Simulation summary

- β-acetonitrile (methyl cyanide) (Cmc2$_1$), +3% uniaxial strain parallel to [010]: rVV10 V/N 9.7 Å³/atom; vs observed: unstrained C2H3N (Cmc21): volume 10.74 Å³/atom (206 K, diffraction)
- La3AuN3 (P4/mmm, no. 123): DFT (PBEsol) (remark: without LO-TO splitting) maximum zone-center phonon frequency (no LO-TO splitting) 599 cm-1
- Sc$_4$SiSe$_2$S (Pmmm): r2SCAN+rVV10 N(E) within ~0.4 eV of E$_F$ 0.399 states/eV per atom
- SbAlCl6 (C2/m): PET-OMat-S+D3(BJ) (machine-learned potential) Voigt–Reuss–Hill shear modulus 3.24 GPa, Young's modulus (Voigt–Reuss–Hill average) 8.46 GPa, Poisson's ratio (Hill) 0.305
- C$_6$H$_4$Br$_2$O$_2$Se (Pc), external pressure of 0.5 GPa: DD-r2SCANH calculated min. direct gap 5.330 eV
- Sr$_2$NiTaO$_6$ (Fm$\bar{3}$m): PBEsol+SOC magnetic moment per atom 0.10 μ_B/atom
- Mo$_2$Si (P$\bar{3}$1m), biaxially strained by +0.75% in the (0001) plane: PBEsol+DMFT calculated energy gap 0.00 eV
- LaZrNbO$_6$ (P$\bar{3}$1c), fixed LaTiNbO$_6$ cell: r2SCAN meta-GGA c$_{13}$ 134.9 GPa, c$_{33}$ 187.3 GPa, c$_{44}$ 65.66 GPa, Poisson's ratio (Hill) 0.368, polycrystalline P-wave velocity 6.672 km/s, v$_t$ (polycrystal) 3.049 km/s
- C$_2$H$_6$N$_{10}$O$_2$ (P$\bar{1}$): vdW-DF3-opt2 V/N 8.6 Å³/atom; vs observed: volume 8.73 Å³/atom (153 K, diffraction)
- In$_4$BP$_4$Sb (Imm2): DFT (PBEsol) E$_{form}$ 0.07 eV per atom
- La4SbTe3 (Cmmm): r2SCAN meta-GGA N(E) within ~0.2 eV of E$_F$ 0.554 states/eV per atom
- Nb$_4$Mn$_4$Ni$_4$Al$_3$Ga (P$\bar{4}$3m): DFT (PBEsol) V/N 13.0 Å³/atom